Computed values

Crystal, Space group, Case, experiment, Theory, V/N [Å³ per atom]
cesium germanium iodide, R3m, -, "volume 42.79 Å³/atom (293 K, diffraction)", PET-OMat-S (machine-learned potential), 46
Hf3ZrO8, C2/m, -, -, LDA, 12
beta-Ga2O3, C2/m, +4.5% uniaxial strain along [100], "unstrained Ga2O3 (C2/m): volume 10.44 Å³/atom (273 K, diffraction)", GFN1-xTB (tight binding), 11
MnZnAsCl, Cm, -, -, PBE+D3(BJ), 23
ZnSnGe2O7, C2, -, -, MACE-MPA-0 (machine-learned potential), 13
CdCrAlO4, Imma, -, -, PBE+U, 11
MoW2N3, P-62c, +2% biaxial strain in the (11-20) plane, -, TPSS, 10
ZrMoO5, Pm, -, -, revPBE, 14
anti-NiAs-type niobium nitride, -, initialized in the P63/mmc phase, volume 10.55 Å³/atom (diffraction), r2SCAN, 11
Ni3Sb2PCl, C2, [001] axis strained uniaxially by -3%, -, PBEsol, 16
bismuth arsenate, I-4, -, BiAsO4 (P21/c): volume 13.35 Å³/atom (diffraction), TPSS, 25
GeSi7, Amm2, at 6 gigapascals, -, PET-OMAD-S (machine-learned potential), 19
WMoN2, P63/mmc, [0001] axis strained uniaxially by -0.75%, -, PBEsol, 10
PtMn, P4/mmm, -, volume 14.66 Å³/atom (diffraction), PBEsol, 14
Ga3AlP4, Pmm2, [001] axis strained uniaxially by -1%, -, GFN1-xTB (tight binding), 22
zirconium silicate, P-6m2, -, ZrSiO4 (I41/amd): volume 10.94 Å³/atom (diffraction), WC, 23
HfZr2GeO8, Amm2, -, -, PET-OMat-S+D3(BJ) (machine-learned potential), 11
WMoSi2C4, P3m1, "(0001) biaxial strain, ε = -1%", -, PET-OMAD-S (machine-learned potential), 11
PtLi3Sn4, P2/m, -, -, LDA, 20
barium antimonate, P-31m, "(0001) biaxial strain, ε = +1.2%", "unstrained BaSb2O6 (P-31m): volume 15.59 Å³/atom (294 K, diffraction)", PW91, 17
CaPbZr2O6, P4/mmm, -, -, SevenNet-0+D3(BJ) (machine-learned potential), 14
BiSb3Se3Te3, R3m, -, -, LDA, 29
AgAsO3, R3m, -, AgAsO3 (Pca21): volume 13.57 Å³/atom (diffraction), rSCAN, 14
rock-salt sodium bromide, Fm-3m, at 6 gigapascals, NaBr (Fm-3m) at ambient pressure: volume 26.64 Å³/atom (diffraction), RPBE, 24
wurtzite GaN, P63mc, +1.5% biaxial strain in the (0001) plane, unstrained GaN (P63mc): volume 11.52 Å³/atom (diffraction), r2SCAN, 12
Bi2WTe6, R-3, at 1.5 gigapascals, -, PBE, 31
LaNdH6, R-3m, [11-20] axis strained uniaxially by -3%, -, PBE, 10
rock-salt niobium carbide, Fm-3m, "(001) biaxial strain, ε = +1.6%", unstrained NbC (Fm-3m): volume 11.16 Å³/atom (diffraction), PET-MAD-S 1.6 (machine-learned potential), 12
ThPd, Pnma, "(001) biaxial strain, ε = +1%", unstrained ThPd (Pnma): volume 24.25 Å³/atom (diffraction), r2SCAN, 25
Fe4Co3Pt, Im-3m, -, -, EAM (force field), 11
zinc-blende cadmium telluride, F-43m, -, volume 34.01 Å³/atom (diffraction), PET-OMat-S (machine-learned potential), 36
Si4CGe3, Amm2, [010] axis strained uniaxially by -1.6%, -, PET-OMat-S (machine-learned potential), 18